C2H9MnNO7P2 (Cc): calculated and measured properties

### Volume
| source | value | notes |
|---|---|---|
| r2SCAN+U+rVV10 | 8.57 Å³/atom | calculated |
| experiment | 8.79 Å³/atom | diffraction |